First-principles data

HSE06@PBE gives ZnPbO₂ (space group P4mm) (uniaxial strain ∥ [100]: +2%) a theoretical band gap of 2.7 eV.

PBEsol+U predicts that fluorite PrO₂ (pressure: 4 GPa) has a theoretical band gap of 0.0 eV. In experiments on PrO2 (Fm-3m) at ambient pressure, the optical gap is 2.0 eV (from O 2p to Pr 4f states, at an unstated temperature, by diffuse reflectance).

PBE predicts that Cu₃Al₄ (space group C2/m) has a theoretical band gap of 0.0 eV.

PBEsol predicts that V₆FeAu (space group Pm3̄) has a theoretical band gap of 0.0 eV.

PBEsol gives YNbO₄ (yttrium niobate) (space group P4̄m2) (in the ScNbO₄ lattice) a theoretical band gap of 1.5 eV. In experiments on unstrained YNbO4 (C2/c), the band gap is 4.1 eV (powder, absorption edge and luminescence excitation).

LDA predicts that Hf₆FeTeS (space group P6̄) has a theoretical band gap of 0.0 eV.

PBEsol predicts that PtVSi (space group P6₃/mmc) (+0.75% biaxial strain parallel to (0001)) has a theoretical band gap of 0.0 eV.

HSE06 gives NaAgClI (space group P4/mmm) a theoretical band gap of 1.4 eV.

vdW-DF-cx predicts that RuCoSi₂ (space group P2₁) (-3% biaxial strain parallel to (001)) has a theoretical band gap of 0.0 eV.

r2SCAN predicts that Pt₃Zn₃Sn₂ (space group P6̄m2) has a theoretical band gap of 0.0 eV.

revPBE predicts that Ta₃VS₁₀ (space group P4mm) (pressure: 4 GPa) has a theoretical band gap of 0.0 eV.

r2SCAN gives W₂NbCN₂ (space group Cm) (Cm ordered phase, 44% dissimilar pairs) a theoretical band gap of 0.0 eV.